Computed values

gallium aluminum nitride (Ga2AlN3) in I-4m2, -1.5% biaxial strain in the (110) plane by PBEsol+D3(BJ) → volume 10.8 Å³ per atom
Ta2RhPd in P4/mmm by r2SCAN → phonon-limited resistivity at 300 K 20.6 μΩ cm
CaSrSb2As2 in Pm by r2SCAN → volume 27.8 Å³ per atom
Li2ZrGeN2O2 in Pmm2 by r2SCAN → formation energy -1.60 eV per atom
AuZn2Al in I-4m2, on the lattice of CuZn2Al by TM → density of states within about 0.2 eV of the Fermi level 0.332 states/eV per atom, mean Fermi velocity 8.884 10⁵ m/s
Y2AgCu3 in P4mm by HSE03+SOC → calculated band gap 0.00 eV
calcium iridium platinum oxide (CaIrPtO6) in P312 by vdW-DF2 → density of states within about 0.2 eV of the Fermi level 0.224 states/eV per atom, spin polarisation near the Fermi level -11.01 %, largest spin moment on one atom 1.210 μB
hafnium zirconium boride (HfZrB4) in P6/mmm by HSE06 (remark: without LO-TO splitting) → highest zone-center phonon 827 cm⁻¹
AgMnInTe3 in P1 by r2SCAN → volume 33.2 Å³ per atom
BaMn2Sb2 in I4/mmm, +2% uniaxial strain along [100] by HSE06 (remark: not the ground state) → density of states within about 0.2 eV of the Fermi level 0.135 states/eV per atom, spin polarisation near the Fermi level -26.38 %, largest spin moment on one atom 4.643 μB; vs measured: unstrained BaMn2Sb2 (tetragonal ThCr2Si2-type, I4/mmm): ordered moment = 3.83 μB (single crystal, for Mn, 6 K, single-crystal neutron diffraction)
barium strontium hafnium sulfide (BaSrHf3S8) in Cm by r2SCAN → volume 26.5 Å³ per atom
NiAu intermetallic in P4/nmm, at 8 GPa by PBEsol → calculated band gap 0.00 eV
AlGa3P2Sb2 in C2 by PBEsol → formation energy -0.25 eV per atom
Ti6Zn2AlIn3 intermetallic in I4mm by r²SCAN+D3(BJ)+SOC → density of states within about 0.4 eV of the Fermi level 0.816 states/eV per atom
Sn2TeSe4S2 in C2 by r²SCAN+D3(BJ) → electron effective mass 0.48 electron masses
Sr2AuO2Br in R-3m by BEEF-vdW → volume 24.4 Å³ per atom
BeZnGe2As4 in I-4, +1% uniaxial strain along [110], other dimensions held by SevenNet-l3i5+D3(BJ) (machine-learned potential) → energy relative to the unstrained cell 0.738 meV/atom, uniaxial stress, positive in tension 1.110 GPa
sodium fluoride in I4/mmm by vdW-DF2 (remark: doubtful: the pseudopotential, basis or grid may have caused an error; without LO-TO splitting) → highest zone-center phonon 303 cm⁻¹; vs measured: NaF (Fm-3m): highest zone-centre phonon = 250.5 cm⁻¹
Sc6InAlN8 in R3m by rev-vdW-DF2 → calculated band gap 0.34 eV
VCo3Al2 intermetallic in P4/mmm, on the lattice of ZrCo3Al2 by PBEsol+SOC → magnetic moment 0.34 μB per atom
RbTaSI3Cl in P1 by r2SCAN (remark: doubtful: the cell and its end members may not have kept one structure) → energy of mixing from RbTaSCl4 and RbTaSI4 in the C2 structure 12.52 meV/atom
cadmium(II) telluride, +0.8% uniaxial strain along [110] by PBEsol+D3 (remark: without LO-TO splitting) → highest zone-center phonon 158 cm⁻¹; vs measured: unstrained CdTe (F-43m): highest zone-centre phonon = 141 cm⁻¹ (Raman scattering)
copper mercury aluminum selenide (CuHg2AlSe4) in I-42m by r2SCAN (remark: without LO-TO splitting) → highest zone-center phonon 335 cm⁻¹
strontium tin oxide in Imma, +1.5% shear strain between [010] and [100] by vdW-DF-cx → energy relative to the unstrained cell 0.335 meV/atom, shear stress 0.541 GPa